First-principles data

| Crystal | Space group | System | Method | Volume [Å³/atom] | measured |
|---|---|---|---|---|---|
| Cd2HgBr3I3 | I-4m2 | at 2 GPa | PBE+D3(BJ) | 30.8 | - |
| ordered Mg0.25Cd0.25Zn0.5O | P3m1, trigonal | - | MACE-MPA-0 (machine-learned potential) | 13.4 | - |
| Cs4HgCdTe2 | R-3m | +1% biaxial strain in the (0001) plane | GGA-PBE | 48.4 | - |
| ordered Zr0.5Hf0.5O2 | P-4m2, tetragonal | - | optB88-vdW | 11.2 | - |
| ordered Hf0.25Zr0.5Ti0.25O2 | P-42m, tetragonal | - | GGA-PBE | 11.0 | - |
| ordered Sn0.5Si0.5O2 | Pmma, orthorhombic | at 4.5 GPa | PET-MAD-S 1.6 (machine-learned potential) | 21.2 | - |
| BaO9Sr2Ti3 | Cmmm, orthorhombic | +2% (001) biaxial strain | MACE-MPA-0 (machine-learned potential) | 12.9 | - |
| As4In5N | R3m, rhombohedral | - | GFN1-xTB (tight binding) | 25.3 | - |
| O4Sn3Zn | I4mm, tetragonal | +1% uniaxial strain parallel to [001] | PBE+U+D3(BJ)-ATM | 17.4 | - |
| AuNiO2 | P6_3/mmc, hexagonal | +3% uniaxial strain parallel to [1-100] | MACE-MPA-0 (machine-learned potential) | 12.0 | - |
| Cs2NaLaCl6 (cesium sodium lanthanum chloride) | P4/mmm, tetragonal | at 8 GPa | PET-OMat-S (machine-learned potential) | 27.4 | - |
| Al2Cu2HfO8Sn | Imm2, orthorhombic | - | GGA-PBEsol | 11.0 | - |
| HfO4V | Pc, monoclinic | +1.5% (010) biaxial strain | GGA-PBEsol | 10.6 | - |
| GaGe2SbTe5 | P3m1, trigonal | -0.8% (0001) biaxial strain | rev-vdW-DF2 | 28.2 | - |
| NbO6SnSr2 | P4/mmm, tetragonal | - | CHGNet 0.3.0 (machine-learned potential) | 13.8 | - |
| CdPbSeTe | R3m, rhombohedral | at 2 GPa | PET-OMAD-S (machine-learned potential) | 26.5 | - |
| ordered Sn0.125Si0.375Ge0.5 | Pmm2, orthorhombic | -1% (001) biaxial strain | GFN1-xTB (tight binding) | 23.9 | - |
| B2AlAs3 | P3m1 | - | LDA | 16.1 | - |
| MnO10P2V2 | Fdd2, orthorhombic | - | PBE+U | 11.2 | - |
| ordered AlAs0.5Sb0.5 | P-4m2, tetragonal | P-4m2 atomic arrangement | GGA-PBEsol | 26.0 | - |
| B2 AgSc | Pm-3m, cubic | - | PET-OMAD-S (machine-learned potential) | 19.3 | volume = 19.86 Å³/atom (diffraction) |
| Bi3MnNbO9 | P2_1, monoclinic | - | PBE+U | 13.5 | - |
| Pb3S2Se | P-3m1, trigonal | - | MACE-MPA-0 (machine-learned potential) | 28.2 | - |
| β-PtTi | - | - | r2SCAN+rVV10 | 15.6 | volume = 16.26 Å³/atom (diffraction) |
| ordered W0.5Mo0.5Sb | P-6m2, hexagonal | - | rSCAN | 19.7 | - |
| B1 indium(III) nitride | - | +1.5% (001) biaxial strain | MACE-MPA-0 (machine-learned potential) | 13.2 | unstrained InN (P63mc): volume = 15.39 Å³/atom (diffraction) |
| AlIrRuTi | P4mm, tetragonal | +3.6% (110) biaxial strain | MACE-MPA-0 (machine-learned potential) | 14.8 | - |
| Cd2PbSeTe2 | Imm2, orthorhombic | at 6 GPa | r²SCAN | 32.5 | - |
| orthorhombic copper germanium selenide | - | -0.5% (001) biaxial strain | r²SCAN | 21.5 | unstrained Cu2GeSe3 (Cc): volume = 21.48 Å³/atom (293 K, diffraction) |
| LiGaO2 (lithium gallium oxide) | P4/mmm, tetragonal | - | PBE+rVV10L | 8.6 | LiGaO2 (Pna21): volume = 10.75 Å³/atom (diffraction) |
| CdInS4Sb | I-4, tetragonal | - | GGA-PBEsol | 26.3 | - |
| Ge2Si3 | Imm2 | -0.5% uniaxial strain along [001] | Tersoff (force field) | 21.0 | - |